Task: estimate the r2SCAN+rVV10 result for ScCr2As2 (Pnma).
Answer: theoretical band gap 0.00 eV

Task: estimate the HSE06 result for SnO (Pbca).
Answer: theoretical band gap 2.22 eV
In the lab, SnO (P4/nmm) shows a band gap of 0.7 eV.

Q: What does r2SCAN+U give for cotunnite-type manganese(II) fluoride (Pnma)?
A: The theoretical band gap is 4.33 eV.
Measurements on MnF2 (rutile, P42/mnm) find a band gap of 9.0 eV.

Task: estimate the r2SCAN result for Sr2InF7 (Pnma).
Answer: theoretical band gap 5.73 eV

Task: estimate the GW (G0W0 from HSE06) result for In3As4Br9 (R3m) (start: HSE06).
Answer: theoretical band gap 2.55 eV

Q: What does HSE06 give for P2O5 (Pnma)?
A: The theoretical band gap is 7.28 eV.
In the lab, P2O5 (amorphous) shows an optical gap of 8.6 eV (UV absorption edge).

Q: What does HSE06 give for CuAl2PN4 (Pc)?
A: The theoretical band gap is 3.78 eV.

Q: What does r2SCAN give for HfPt4Al (I4/mmm)?
A: The theoretical band gap is 0.00 eV.

Task: estimate the r2SCAN result for Cs2BaI4 (C2).
Answer: theoretical band gap 4.22 eV

Task: estimate the r2SCAN result for Sc9B (C2/m).
Answer: theoretical band gap 0.00 eV

Q: What does r2SCAN give for Sr2ZnAsN (P21/m)?
A: The theoretical band gap is 1.09 eV.

Task: estimate the r2SCAN result for BaTa3Zn5 (Pmma).
Answer: theoretical band gap 0.00 eV

Q: What does r2SCAN give for MnP-type IrSi (Pnma)?
A: The theoretical band gap is 0.00 eV.

Q: What does r2SCAN give for Mg3RhO6 (Ia-3)?
A: The theoretical band gap is 0.38 eV.

Task: estimate the HSE06 result for Rb3SmSb2 (Ibam) (remark: 4f levels left out).
Answer: theoretical band gap 1.47 eV

Q: What does r2SCAN+rVV10 give for SbAsTe2Se (R3m)?
A: The theoretical band gap is 0.57 eV.

Task: estimate the HSE06 result for Pt2MoO7 (P21/c).
Answer: theoretical band gap 1.58 eV

Q: What does HSE06 give for ordered Mg0.5Zn0.5Se (Pmn21)?
A: The theoretical band gap is 2.98 eV.

Q: What does r2SCAN+U give for CaLaCoRuO6 (P21)?
A: The theoretical band gap is 1.22 eV.

Task: estimate the r2SCAN+U+rVV10 result for ZnMn2UO6 (R3).
Answer: theoretical band gap 1.23 eV

Q: What does HSE06 give for ScFe2P (Fm-3m)?
A: The theoretical band gap is 1.32 eV.

Q: What does HSE06 give for HgAs2O6 (P-31m)?
A: The theoretical band gap is 2.64 eV.

Task: estimate the HSE06 result for BiCr2O5 (P21/c).
Answer: theoretical band gap 2.34 eV

Q: What does r2SCAN give for defect chalcopyrite cadmium gallium telluride (I-4)?
A: The theoretical band gap is 1.60 eV.

Q: What does r2SCAN give for HfMnP (Pnma)?
A: The theoretical band gap is 0.00 eV.

Q: What does r2SCAN give for AlB (P2/m)?
A: The theoretical band gap is 0.00 eV.

Q: What does r2SCAN+rVV10 give for CuSb3 (C2/m) (no spin)?
A: The theoretical band gap is 0.00 eV.

Task: estimate the HSE06 result for vanadium dioxyfluoride (Cc).
Answer: theoretical band gap 2.86 eV

Q: What does HSE06 give for ordered GaTe0.5Se0.5 (R3m)?
A: The theoretical band gap is 1.20 eV.
When GaTe0.5Se0.5 (alloy, monoclinic, C2/m) is measured, the band gap is 1.8 eV (nanostructure, photoluminescence).

Task: estimate the r2SCAN+rVV10 result for HfTa2O7 (C2/c).
Answer: theoretical band gap 2.17 eV

Q: What does HSE06 give for SiN2 (Pa-3)?
A: The theoretical band gap is 6.73 eV.

Q: What does r2SCAN give for Cr6B (P4/mmm)?
A: The theoretical band gap is 0.00 eV.